Compound, Space group, Case, Functional, Remark, Result, measured
H6VO3F3, R3m, -, r2SCAN meta-GGA, -, largest spin moment on one atom 1.864 μB; median energy of the optical transitions 12.90 eV, -
GaNiLa2O6, C2/m, spins antiparallel between neighbouring (001) planes, HSE06 hybrid DFT, -, largest spin moment on one atom 0.927 μB, -
Rb2LiMnH6, P-3m1, -, HSE06 hybrid DFT, -, largest spin moment on one atom 1.746 μB, -
rosiaite-type NiSb2O6, P-31m, at 1.5 GPa, HSE06 hybrid DFT, -, largest spin moment on one atom 1.778 μB, "NiSb2O6 (P42/mnm) at ambient pressure: ordered moment 1.6 μB (for Ni, 1.5 K, neutron powder diffraction)"
GaCoLuO4, Cm, -, vdW-DF-cx, -, largest spin moment on one atom 2.398 μB, -
Co2ZrEr, Fm-3m, "(110) biaxial strain, ε = -1.5%", DFT (PBEsol), -, "largest spin moment on one atom 2.610 μB; mean in-plane stress, positive in tension -2.975 GPa", -
ZnMnIn2F6, Fm-3m, [110] axis strained uniaxially by -3%, PBEsol+U, -, "largest spin moment on one atom 4.229 μB; energy relative to the unstrained cell 2.672 meV/atom; uniaxial stress, positive in tension -1.923 GPa", -
Zn2Mn2HgSTe4, P1, -, B1WC, -, largest spin moment on one atom 4.436 μB, -
C8H32B6CrO2, P2_1/c, -, HSE06 hybrid DFT, "not the ground state; doubtful: the run may have ended in a false, metastable or unconverged electronic or spin state", largest spin moment on one atom 1.619 μB, -
PtNO2F6, Cmmm, under 4 GPa pressure, HSE06+D3(BJ), -, largest spin moment on one atom 0.564 μB, -
VMo2Se2Te4, P3m1, -, SCAN+rVV10, -, largest spin moment on one atom 1.294 μB, -
lanthanum vanadite (LaVO3), Imma, -, HSE06 hybrid DFT, -, largest spin moment on one atom 1.823 μB, "LaVO3 (distorted perovskite, Pnma): ordered moment 1.3 μB (for V, neutron scattering)"